Calculated properties

DFT-HSE06 gives AlB$_{5}$N$_{6}$ (space group No. 38) a calculated minimum direct energy gap of 4.406 eV.
GW (G0W0@PBE) gives MgZn$_{3}$O$_{4}$ (space group No. 38) (-3.6% isotropic strain within the (010) plane) a calculated minimum direct energy gap of 2.736 eV. Experiment gives MgZn3O4 (alloy, P63mc) a band gap of 3.83 eV (film, optical absorption).